{"formula": "rhombohedral ordered Cd0.25Mg0.75S", "sg": "R3m, No. 160", "case": "at 0.5 GPa", "xc": "HSE12", "calculated smallest direct gap [eV]": 3.665}
{"formula": "orthorhombic Ga2STe2", "sg": "Imm2, No. 44", "case": "at 2 GPa", "xc": "HSE12", "calculated smallest direct gap [eV]": 2.807}
{"formula": "orthorhombic PbSnO3", "sg": "Cmcm, No. 63", "xc": "N12", "calculated smallest direct gap [eV]": 2.206, "lab value": "PbSnO3 (Fd-3m): band gap = 2.8 eV (powder, UV-vis diffuse reflectance)"}
{"formula": "HgMoO4", "sg": "C2/c", "case": "+1.6% uniaxial strain along [100]", "xc": "r2SCAN0", "calculated smallest direct gap [eV]": 4.713}
{"formula": "orthorhombic Al4CO4", "sg": "Cmc2_1, No. 36", "case": "uniaxial strain ε = +0.75% along [001]", "xc": "r²SCAN", "calculated smallest direct gap [eV]": 4.457}
{"formula": "tetragonal LuSc2InN4", "sg": "P4/mmm, No. 123", "xc": "HSE", "calculated smallest direct gap [eV]": 1.571}
{"formula": "monoclinic ordered Sc0.5Ga0.25Al0.25N", "sg": "C2/m, No. 12", "case": "at 2 GPa", "xc": "HSE", "calculated smallest direct gap [eV]": 2.801}
{"formula": "tetragonal ordered Cs0.5Rb0.5LiSe", "sg": "P4mm, No. 99", "case": "at the lattice parameters of CsRbLi2S2", "xc": "vdW-DF-cx", "calculated smallest direct gap [eV]": 2.783}